DFT (PBE) run on ordered Ga0.5Al0.5Sb (space group P3m1, #156) finished: volume = 30.0 Å³/atom
PBE+D3(BJ) run on BiSbSe2Cl2 (space group P21/m, #11) finished: volume = 27.1 Å³/atom
DFT (PBE) run on ordered Ge0.6Si0.4 (space group R3m, #160), under biaxial strain of -2.4% in the (0001) plane finished: volume = 21.4 Å³/atom
revTPSS run on trigonal Mg3As2 finished: volume = 21.3 Å³/atom [experiment: Mg3As2 (Pn-3m): volume 22.70 Å³/atom (diffraction)]
SevenNet-0 (machine-learned potential) run on AuGaAlSb3 (space group Imm2) finished: volume = 30.5 Å³/atom
AM05 run on TiW (space group P4/mmm, #123) finished: volume = 16.1 Å³/atom
DFT-LDA run on Ge2SbGaTe5 (space group P3m1, #156), under biaxial strain of +1.5% in the (0001) plane finished: volume = 27.3 Å³/atom
optB88-vdW run on BN (space group P-6m2, #187) finished: volume = 8.9 Å³/atom [experiment: BN (F-43m): volume 5.91 Å³/atom (diffraction)]
PBE+U run on Zn2Ta2CrO8 (space group C2/c) finished: volume = 12.0 Å³/atom
DFT (PBEsol) run on GePbC (space group P3m1, #156) finished: volume = 19.4 Å³/atom
MACE-MPA-0 (machine-learned potential) run on CeRhIn5 (space group P4/mmm, #123), under biaxial strain of -3.6% in the (001) plane finished: volume = 23.0 Å³/atom
DFT (PBE) run on InGaO3 (space group R3c, #161) finished: volume = 11.5 Å³/atom [experiment: InGaO3 (P63/mmc): volume 11.42 Å³/atom (diffraction)]
MACE-MPA-0 (machine-learned potential) run on RuIrNiAl3 (space group P4mm, #99) finished: volume = 13.1 Å³/atom
DFT (PBE) run on AuBiTeSe (space group R3m, #160) finished: volume = 26.8 Å³/atom
SevenNet-l3i5 (machine-learned potential) run on ZrGe3O8 (space group Cm, #8) finished: volume = 11.9 Å³/atom
DFT (PBEsol) run on Mo3C2 (space group P63/mmc, #194), at p = 8 GPa finished: volume = 11.6 Å³/atom
r2SCAN meta-GGA run on Ge2HfSnO6 (space group I4mm), at 6 GPa finished: volume = 12.9 Å³/atom
DFT (PBEsol) run on NbSn2 (space group Fddd, #70), uniaxial [001] strain of -2.4% finished: volume = 21.7 Å³/atom [experiment: unstrained NbSn2 (Fddd): volume 22.19 Å³/atom (diffraction)]
WC run on TiAl2 (space group I4/mmm) finished: volume = 15.9 Å³/atom [experiment: TiAl2 (Cmmm): volume 16.09 Å³/atom (diffraction)]
DFT (PBEsol) run on PtSi (space group Pnma, #62), at p = 12 GPa finished: volume = 14.1 Å³/atom [experiment: PtSi (Pnma) at ambient pressure: volume 14.79 Å³/atom (diffraction)]
DFT (PBEsol) run on Ti2NbVO8 (space group Pmmm, #47) finished: volume = 10.6 Å³/atom
PBE+D3(BJ) run on wurtzite InN (space group P63mc, #186), under biaxial strain of -3% in the (10-10) plane finished: volume = 15.2 Å³/atom [experiment: unstrained InN (P63mc): volume 15.39 Å³/atom (diffraction)]
PET-OMat-S (machine-learned potential) run on ordered Sc0.25Ga0.75N (space group Pm, #6) finished: volume = 12.5 Å³/atom
DFT (PBEsol) run on willemite-II Si3N4, under biaxial strain of -1.5% in the (001) plane finished: volume = 9.5 Å³/atom [experiment: unstrained Si3N4 (P63/m): volume 10.39 Å³/atom (150 K, diffraction)]
PET-OMAD-S (machine-learned potential) run on YPdGa2 (space group Cmmm) finished: volume = 19.0 Å³/atom
DFT (PBEsol) run on SnGeSi6O16 (space group C2), +2% biaxial strain in the (010) plane finished: volume = 15.7 Å³/atom
GFN1-xTB (tight binding) run on V4HfCN4 (space group R3m, #160) (remark: doubtful: it relaxed to a cell whose proportions differ from the given one's by over 8%) finished: volume = 8.7 Å³/atom
DFT (PBE) run on wurtzite Si0.5Ge0.5 finished: volume = 22.1 Å³/atom
DFT (PBEsol) run on Hf2Mo3C5 (space group R-3m, #166), under biaxial strain of +2% in the (0001) plane finished: volume = 11.0 Å³/atom
DFT (PBEsol) run on B1 VC finished: volume = 8.7 Å³/atom [experiment: volume 9.14 Å³/atom (diffraction)]
MACE-MPA-0 (machine-learned potential) run on In2Ga2AlAs5 (space group R3m, #160), R3m configuration, 43% heteroatomic pairs finished: volume = 26.0 Å³/atom
MACE-MPA-0 (machine-learned potential) run on BaSrFeBiSe6 (space group F-43m, #216), at p = 0.5 GPa finished: volume = 28.5 Å³/atom